Simulation summary

## V4SiSb2 (space group I4/mcm)
DFT-PBEsol results
electronic density of states near the Fermi level (within about 0.4 eV): 0.849 states/eV per atom

## Mg8YZn4 (space group C2/m), neutral Y vacancy, 52-atom cell
hybrid DFT (HSE06) results
electronic density of states near the Fermi level (within about 0.4 eV): 0.305 states/eV per atom

## Sr$_4$IrO$_6$ (space group No. 167)
MS1 results
largest atomic spin magnetic moment: 0.616 μB

## YZrP$_2$(10-10) surface (space group No. 166), 8.8 Å film
DFT-PBEsol results
calculated bandgap: 0.00 eV

## Au$_2$Sb (space group No. 194), substitutional Sn on the Sb site, 1 in 8
PET-OMAD-S (machine-learned potential) results
energy of substitution: -0.37 eV

## NaAgIn$_2$Te$_4$ (space group No. 121), substitutional Hg on the In site, 1 in 8
hybrid DFT (HSE06) results
remark: doubtful: it includes the strain energy of another functional's geometry
energy of substitution: 1.48 eV

## Nb8V2Mo (space group C2/m), (100) surface, 7.5 Å film
hybrid DFT (HSE06) results
remark: doubtful: it includes the strain energy of another functional's geometry
E$_{surf}$: 2.69 J/m2

## K$_2$UO$_4$ (space group No. 139), substitutional Np on the U site, 1 in 5
DFT-PBEsol results
total spin moment m$_s$ of the cell: 1 μB
largest atomic spin magnetic moment: 0.879 μB

## L12 MnPt$_3$, substitutional Pd on the Mn site, 1 in 8
DFT (LDA) results
electronic density of states near the Fermi level (within about 0.4 eV): 1.062 states/eV per atom
degree of spin polarisation around E$_F$: 26.76 %
total spin moment m$_s$ of the cell: 29.06 μB
largest atomic spin magnetic moment: 3.670 μB

## TiPdZn2 (space group F-43m), neutral Zn vacancy (next to 4 Pd and 4 Zn), 32-atom cell, from the pure elements
MS-B86bl results
remark: doubtful: it includes the strain energy of another functional's geometry
E$_{form}$: 2.20 eV

## SrCuSn$_2$ (space group No. 63)
hybrid DFT (HSE06) results
calculated bandgap: 0.00 eV

## PbCd$_3$SSe$_3$ (space group No. 25)
BLYP results
remark: doubtful
hole effective mass m$_h$* harmonically averaged over directions: 0.994 m_0

## ordered Al$_{0.375}$Ga$_{0.625}$As$_{0.875}$Sb$_{0.125}$ (space group No. 6)
M06-SX results
calculated bandgap: 1.24 eV

## Ba2Pt6BGe (space group R-3m), S substituting for B, 1 in 4
DFT (r2SCAN) results
electronic density of states near the Fermi level (within about 0.4 eV): 0.348 states/eV per atom

## AgCo2GaF8 (space group Cmmm), neutral Ga-on-Co antisite, 24-atom cell, from the pure elements
DFT-PBEsol results
remark: not the ground state
E$_{form}$: -1.93 eV

## Cs$_3$Rb$_2$CuBiSb (space group No. 160)
WC results
remark: doubtful: it includes the strain energy of another functional's geometry
energy relative to the composition-weighted average of Cs$_3$Rb$_2$CuSb$_2$ and Cs$_3$Rb$_2$CuBi$_2$ in their R-3m forms: 0.019 meV/atom

## MgZnS2 (space group P3m1)
mBEEF results
remark: doubtful: it includes the strain energy of another functional's geometry
enthalpy of formation: -1.25 eV per atom

## Mo$_4$InGeC$_2$ (space group No. 187), substitutional Cl on the C site, 1 in 8
vdW-DF3-opt2 results
electronic density of states near the Fermi level (within about 0.4 eV): 0.574 states/eV per atom

## Hf$_3$P (space group No. 82)
optB88-vdW results
electronic density of states near the Fermi level (within about 0.4 eV): 0.697 states/eV per atom

## Ga$_2$Al$_4$AsSb$_5$ (space group No. 5), substitutional Te on the Sb site (site 2 of 5), 1 in 15
hybrid DFT (HSE06) results
calculated largest energy gap near the Fermi level: 1.081 eV
calculated highest occupied to lowest unoccupied eigenvalue gap: 0.000 eV

## ordered Hg$_2$NI$_{0.75}$Cl$_{0.25}$ (space group No. 164)
DFT-PBEsol results
compression modulus: 57 GPa

## BaFeO$_3$ (space group No. 221), substitutional Y on the Ba site, 1 in 7
DFT-PBEsol results
energy of substitution: -2.32 eV

## UO$_2$F$_2$ (space group No. 166), substitutional S on the O site, 1 in 14
HLE17 results
calculated highest occupied to lowest unoccupied eigenvalue gap: 0.382 eV

## TiSi$_2$NbC$_4$ (space group No. 156), neutral Ti vacancy, 32-atom cell
DFT (r2SCAN) results
electronic density of states near the Fermi level (within about 0.4 eV): 0.312 states/eV per atom

## ZrNi2Cu (space group I4/mmm), (100) surface, 3.8 Å film
DFT (r2SCAN) results
average nearest-neighbor distance: 2.449 angstrom
z$_{max}$ − z$_{min}$ of the slab's atomic positions: 2.225 angstrom
minimum interatomic distance: 2.393 angstrom

## NiNbO$_4$(001) surface (space group No. 12), 18.4 Å film
hybrid DFT (HSE06) results
remark: doubtful: it includes the strain energy of another functional's geometry
E$_{surf}$: -0.55 J/m2

## GaAl2BP4 (space group P3m1), neutral B vacancy, 32-atom cell, from the pure elements
DFT (r2SCAN) results
remark: doubtful: the cell, or its vacuum, may be too small for this result
E$_{form}$: 1.04 eV

## Ca$_3$NiAl$_3$Si$_2$ (space group No. 189)
SCAN+rVV10 results
remark: doubtful
electronic density of states near the Fermi level (within about 0.2 eV): 0.435 states/eV per atom

## CaMg$_2$PBi (space group No. 156), neutral Bi vacancy, 45-atom cell, from the pure elements
vdW-DF2 results
remark: doubtful: it includes the strain energy of another functional's geometry
E$_{form}$: 1.96 eV

## Ru$_3$Pt$_2$Ni(11-20) surface (space group No. 156), 6.8 Å film
hybrid DFT (HSE06) results
electron work function: 4.75 eV

## Ti$_2$VMo$_5$N$_4$ (space group No. 25), neutral native N interstitial, 24-atom cell
OFR2 results
electronic density of states near the Fermi level (within about 0.4 eV): 0.535 states/eV per atom

## ScCo2Sn (space group P4/mmm)
DFT (LDA) results
electronic density of states near the Fermi level (within about 0.4 eV): 0.697 states/eV per atom
degree of spin polarisation around E$_F$: 1.59 %
largest atomic spin magnetic moment: 0.414 μB
experimental value: ScCo2Sn (Fm-3m): ordered moment = 0.55 μB (for Co, magnetization at 5 K)